Hf5ZrVSb2 [Amm2, no. 38] by PBEsol => volume per atom 21 Å3/atom
PtPd4 [I4/m, no. 87] by MACE-MPA-0 (machine-learned potential) => volume per atom 15 Å3/atom
Cu2SnS3 [Fdd2, no. 43] by PET-OMat-S (machine-learned potential) => volume per atom 20 Å3/atom [lab value: Cu2SnS3 (Cc): volume 20.06 Å³/atom (293 K, diffraction)]
SnHg3S4 [I-42m, no. 121] by LDA => volume per atom 27 Å3/atom
In4HfSn2O12 [P1, no. 1] by r²SCAN => volume per atom 12 Å3/atom
ZrRuCo4 [F-43m, no. 216] by MACE-MPA-0 (machine-learned potential) => volume per atom 13 Å3/atom
Sr3RuC4 [C2/m, no. 12] by PBEsol => volume per atom 18 Å3/atom
MoPt2Se4STe [P1] by r²SCAN+rVV10 => volume per atom 23 Å3/atom